Computed values

Q: What does LAK give for Hf2SrPbO6 (P-6m2) (remark: doubtful)?
A: The hole eff. mass (directional harmonic avg.) is 1.637 m_0.

Q: What does GFN1-xTB (tight binding) give for AlB3N4 (Imm2) (at 0.5 gigapascals)?
A: The volume per atom is 11.1 Å3/atom.

Q: What does HSE06@PBE give for Sn2HfBa3O9 (P4/mmm)?
A: The calculated band-gap energy is 3.14 eV.

Q: What does PBE give for NbVO4 (Cmmm) (at 4 gigapascals)?
A: The magnetization M is 0.31 μB per atom.

Q: What does LDA give for TiZrS3Se (P3m1) (uniaxial strain ∥ [11-20]: +2%)?
A: The electronic density of states near the Fermi level (within about 0.2 eV) is 0.190 states/eV per atom.

Task: estimate the r2SCAN+SOC result for LuYB4C4 (P4/m).
Answer: electronic density of states near the Fermi level (within about 0.2 eV) 0.165 states/eV per atom

Q: What does LDA give for Ta3Al3N8 (P-6) (at 15 gigapascals)?
A: The conduction-band effective mass is 0.77 m_0.

Q: What does HSE06@PBE give for PbCdS2 (P-4m2)?
A: The calculated band-gap energy is 1.72 eV.

Q: What does PBE give for AlGaNAs (Pmm2)?
A: The electronic density of states near the Fermi level (within about 0.2 eV) is 0.162 states/eV per atom and the mean carrier speed at the Fermi energy is 4.706 10⁵ m/s.

Task: estimate the PBE+D2 result for Ti3ZrSi4 (Pm) (uniaxial strain ∥ [100]: -3.6%).
Answer: electronic density of states near the Fermi level (within about 0.2 eV) 0.281 states/eV per atom

Q: What does PBE give for Cd3PAs (Pmm2) (remark: doubtful: it includes the strain energy of another functional's geometry)?
A: The enthalpy of formation is 0.02 eV/atom.

Q: What does PBE give for Mn3CdTe4 (P-3m1) (uniaxial strain ∥ [11-20]: +3%) (remark: not the ground state)?
A: The mean transverse strain ε_trans is -1.086 %.

Q: What does PBEsol give for Cd2Y2KCsN4 (I-42m)?
A: The cell length a is 5.898 Å, the unit-cell edge length c is 13.26 Å, the density ρ is 4.541 g/cm³, the average distance from each atom to its closest neighbor is 2.441 Å, the minimum distance from K to its nearest neighbors is 3.109 Å and the longest K bond length in the first coordination shell is 3.241 Å.

Q: What does PBEsol give for NbTaK2O6 (P4/mmm)?
A: The volume per atom is 12.7 Å3/atom.

Q: What does LDA give for Sn4SSeTe2 (Pm) (remark: doubtful: the gap is so narrow that the bands may be crossed or inverted)?
A: The calculated minimum direct band gap is 0.319 eV.

Measurements on MgSiO3 (Pbca) find a volume of 10.42 Å³/atom (diffraction).
Task: estimate the rigid-ion Morse (force field) result for LiNbO3-type MgSiO3.
Answer: volume per atom 8.9 Å3/atom

Q: What does PBE+rVV10L give for WVS2Se2 (P3m1) (-2% biaxial strain in the (0001) plane)?
A: The calculated band-gap energy is 0.00 eV.

Task: estimate the PET-OMat-S (machine-learned potential) result for YBaCuCrO5 (P4mm).
Answer: incompressibility 103 GPa

Task: estimate the HSE06@PBE result for antifluorite Li2Te (Fm-3m).
Answer: calculated band-gap energy 3.13 eV

As measured, Mg2As2O7 (C2/m) has a = 6.567, b = 8.524, c = 4.739 Å (X-ray diffraction, on the paper's own axes). As measured, unstrained Mg2As2O7 (thortveitite type, C2/m) has a density of 3.982 g/cm³ (directly measured density).
Q: What does PBE give for thortveitite-type Mg2As2O7 (+3% (010) biaxial strain)?
A: The cell length a is 6.847 Å, the length of lattice vector b is 8.425 Å, the unit-cell edge length c is 4.974 Å, the density ρ is 3.696 g/cm³, the average distance from each atom to its closest neighbor is 1.775 Å and the minimum distance from O to its nearest neighbors is 1.697 Å.

When Co2Nb (Fd-3m) is measured, the formation enthalpy is -13.7 kcal/mol (298 K).
Q: What does SevenNet-0 (machine-learned potential) give for Co2Nb (Fd-3m)?
A: The enthalpy of formation is -0.18 eV/atom.

Task: estimate the LDA result for Sb2TiAlO6 (I4/m) (at 12 gigapascals).
Answer: cell length a 5.173 Å, unit-cell edge length c 7.644 Å, density ρ 6.727 g/cm³ and average distance from each atom to its closest neighbor 1.963 Å

Task: estimate the PBE result for NbTiZrN3 (I4mm).
Answer: cell length a 3.137 Å, unit-cell edge length c 13.33 Å, density ρ 6.936 g/cm³, average distance from each atom to its closest neighbor 2.149 Å, minimum distance from Nb to its nearest neighbors 2.136 Å and longest Nb bond length in the first coordination shell 2.356 Å

Task: estimate the PET-OMat-S (machine-learned potential) result for Zn2AsBr (R3m) (+2.25% shear deformation between [0001] and [1-100]) (remark: doubtful: it relaxed to a cell whose proportions differ from the given one's by over 8%).
Answer: energy difference ΔE with respect to the unstrained lattice 0.755 meV/atom and σ_shear 0.037 GPa